First-principles data

BiOsSe [P21/c], (010) surface by r²SCAN -> surface energy 1.0 J/m²
TlBO2 [R-3c] by r²SCAN -> formation energy -1.9 eV per atom
Gd4Si3O12 [R3], site: Gd4 by a calculation of Ce³⁺'s light (r²SCAN+U ΔSCF and a learned potential's force constants) -> width of each of Ce³⁺'s two emission bands at 300 K 501 meV
BeSiN2(100) surface [P-4m2] by r²SCAN -> surface energy 3.0 J/m²
Ag4GaTa3O12 [P21/m] by r²SCAN -> bulk modulus 198 GPa
YAsS3 [Cmc21] by HSE -> computed band gap 1.7 eV
Y10Hf13N24 [P-3m1] by r²SCAN -> shear modulus 147 GPa, Young's modulus 362 GPa
Ti2Zn5Al [I4/mmm] by r²SCAN -> bulk modulus 115 GPa
TaGeAs [P4/nmm] by DFT-LDA -> density 11.19 g/cm³, energy above competing phases -9 meV/atom, states at Fermi level 0.28 per eV per atom
Pd30Zn4As [Amm2] by r²SCAN -> volume 15 Å³ per atom
chalcopyrite MgSiSb2 by r²SCAN+rVV10 -> bulk modulus 50 GPa
Zn3V2O8 [Cmce] by r²SCAN+U -> elongation of the equilibrium shape 1.08, flatness of the equilibrium shape 1.1, share of the equilibrium shape on its main form of face 41 %, mean surface energy of the equilibrium shape 0.72 J/m², formation energy of a 5 nm particle -2.021 eV per atom, sphericity of the equilibrium shape 0.93